Computed values

Calculations on rhombohedral CdHgSeTe [R3m] with PBEsol yield a unit-cell edge length a of 4.467 Å, a c-axis lattice parameter of 21.83 Å, a calculated density of 6.863 g cm⁻³ and an average nearest-neighbor distance of 2.697 Å.

With PBEsol, we obtain for tetragonal GaBAs2 [P-4m2] (under biaxial strain of -2% in the (001) plane) a unit-cell edge length a of 3.582 Å, a c-axis lattice parameter of 5.458 Å, a calculated density of 5.461 g cm⁻³, an average nearest-neighbor distance of 2.192 Å, a minimum first-shell distance around B of 2.126 Å and a distance from boron to the furthest atom in its first coordination sphere of 2.126 Å.

With PBEsol, we obtain for Cu3Au-type LiAu3 a unit-cell edge length a of 3.983 Å, a calculated density of 15.71 g cm⁻³ and an average nearest-neighbor distance of 2.817 Å. Experimentally, LiAu3 (Pm-3m) has a = 3.973 Å (diffraction).

With PBEsol, we obtain for C11b Ti2Pd (under biaxial strain of +1.5% in the (001) plane) a unit-cell edge length a of 3.134 Å, a c-axis lattice parameter of 9.613 Å, a calculated density of 7.112 g cm⁻³, an average nearest-neighbor distance of 2.720 Å, a minimum first-shell distance around Pd of 2.720 Å and a distance from palladium to the furthest atom in its first coordination sphere of 2.720 Å. When unstrained Ti2Pd (C11b, I4/mmm) is measured, a = 3.09, c = 10.04 Å.